[LDA] zincblende MgTe (110), 11.5 Å thick film: calculated minimum direct energy gap = 2.322 eV [lab value: bulk MgTe (F-43m): band gap 3.6 eV]
[PBE] Na2MgSn (P63/mmc) (remark: doubtful: the gap is so narrow that the bands may be crossed or inverted): calculated minimum direct energy gap = 0.057 eV